Computed values

compound; space group; system; measured; method; remark; result
CdHfSi2O7; C2, no. 5; -0.8% biaxial strain in the (100) plane; -; PBEsol; -; theoretical smallest direct gap 3.826 eV
BaAg2GeS4; I-42m, no. 121; +2% biaxial strain in the (001) plane; "unstrained BaAg2GeS4 (tetragonal, I-42m): density = 4.93 g/cm³ (calculated from X-ray cell); unstrained BaAg2GeS4 (I-42m): a = 6.82, c = 8.021 Å (single crystal, single-crystal X-ray diffraction)"; PBEsol; -; "lattice parameter along the a axis 6.868 angstrom; unit-cell parameter c 7.856 angstrom; crystallographic density Dx 4.965 g/cm^3; mean nearest-neighbour distance 2.453 angstrom; shortest bond length from Ag to its first coordination sphere 2.593 angstrom; first-shell Ag bond distance (max.) 2.593 angstrom"
FeCo2NiAl8; P4/mmm, no. 123; at 4 GPa; -; PBEsol; -; "lattice parameter along the a axis 5.569 angstrom; unit-cell parameter c 5.557 angstrom; crystallographic density Dx 4.319 g/cm^3; mean nearest-neighbour distance 2.406 angstrom; mean Al-site bond distance (CN = 4) 2.410 angstrom"
Pb3ZrTi2O9; P4/mmm, no. 123; -; -; PBEsol; -; theoretical VBM–CBM gap 1.62 eV
Cu3Al5; Pm, no. 6; -1% uniaxial strain along [100]; -; PBE; -; "first-shell Al bond distance (max.) 2.963 angstrom; average strain perpendicular to the loading direction 0.304 %"
Mn2P2S3Se3; R3; +1% biaxial strain in the (0001) plane; unstrained MnPS1.5Se1.5 (alloy, layered rhombohedral, MnPSe3 type, R-3): ordered moment = 4.37 μB (for Mn, 15 K, neutron magnetic PDF); vdW-DF-cx; -; largest local spin magnetic moment μ_spin 4.238 μ_B
HfZr2GeO8; C222, no. 21; -; -; PBEsol; -; E_f -3.01 eV per atom
PbTiO2S; P4/mmm, no. 123; at 2.5 GPa; -; PBEsol; without LO-TO splitting; highest-frequency Γ mode without LO–TO splitting 399 cm-1
CuGaI4; I-4; +1.5% biaxial strain in the (001) plane; -; LDA; -; hole eff. mass (directional harmonic avg.) 0.738 m₀
Ta3Ti2C5; C2/m; -; -; rev-vdW-DF2; -; DOS within ~0.2 eV of EF 0.310 states/eV per atom
Zr3Bi; P6_3/mmc, no. 194; -; -; PET-OMat-S (machine-learned potential); -; atomic volume 23.1 Å^3/atom
CdPbTe2; P3m1, no. 156; -; -; PBE; doubtful; hole eff. mass (directional harmonic avg.) 0.521 m₀
LiBGeO4; I-4, no. 82; -; a = 4.508 Å (powder XRD); PBE; -; "lattice parameter along the a axis 4.551 angstrom; unit-cell parameter c 6.989 angstrom; crystallographic density Dx 3.542 g/cm^3; mean nearest-neighbour distance 1.603 angstrom; shortest bond length from B to its first coordination sphere 1.485 angstrom; first-shell B bond distance (max.) 1.485 angstrom"
HfNbAlC; P6_3mc, no. 186; -; -; PBE; -; DOS within ~0.4 eV of EF 0.322 states/eV per atom
RbAgI2; P-3m1, no. 164; at 4 GPa; -; WC; -; lowest ω_opt(Γ) (< 0 if imaginary) 72.91 cm-1
Ga3B3N5As; Cm; +0.8% uniaxial strain along [100]; -; HSE06@PBE; -; theoretical smallest direct gap 1.468 eV